Computed values

Within PBEsol, tetragonal zircon bismuth vanadate in I4$_1$/amd, tetragonal (-0.8% biaxial strain in the (100) plane) is found to have a calculated lowest direct band-gap energy E$_{dir}$ of 2.466 eV.
Ge$_2$N$_2$O in Cmc2$_1$, orthorhombic was studied in PBEsol, where its calculated lowest direct band-gap energy E$_{dir}$ equals 2.849 eV.
zinc-blende magnesium telluride (-4.5% uniaxial strain along [111]) was studied in HSE06, where its calculated lowest direct band-gap energy E$_{dir}$ equals 3.056 eV, its strain energy equals 10.30 meV/atom and its σ (uniaxial, tension positive) equals -2.076 GPa. Experiment gives unstrained MgTe (F-43m) a band gap of 3.6 eV.
YInAl2N4 in C2/m was studied in AM05, where its calculated lowest direct band-gap energy E$_{dir}$ equals 1.947 eV.
Within r2SCAN+D3(BJ), Sc$_2$BiSbS$_6$ in Cm, monoclinic is found to have a calculated lowest direct band-gap energy E$_{dir}$ of 1.504 eV.
Within HSE06, BaAgSb in P-6m2, hexagonal is found to have a calculated lowest direct band-gap energy E$_{dir}$ of 0.921 eV.
Within PBE0, C3S2 in Cmce is found to have a calculated lowest direct band-gap energy E$_{dir}$ of 3.624 eV.
Within TASK, Cu$_2$HgSiSeS$_2$Te in Cm, monoclinic (+3% uniaxial strain along [001]) is found to have a calculated lowest direct band-gap energy E$_{dir}$ of 0.934 eV.
Within HSE06, InGaAl5N7 in R3m is found to have a calculated lowest direct band-gap energy E$_{dir}$ of 2.600 eV, an isotropic shear modulus μ (Hill approximation) of 109.5 GPa, an E$_{VRH}$ of 277.1 GPa, a C$_{11}$ of 374.6 GPa, a C$_{12}$ of 117.2 GPa and a C$_{13}$ of 87.23 GPa.
C$_6$H$_{18}$BGaO in P2$_1$/c, monoclinic (at 1 GPa) was studied in rVV10, where its calculated lowest direct band-gap energy E$_{dir}$ equals 5.378 eV.
Pb$_6$SiO$_8$ in F-43m, cubic was studied in HSE06, where its calculated lowest direct band-gap energy E$_{dir}$ equals 3.477 eV.
Cd$_3$S$_2$Te in Cm, monoclinic (+4.5% biaxial strain in the (001) plane) was studied in PBE0-1/3, where its calculated lowest direct band-gap energy E$_{dir}$ equals 2.560 eV.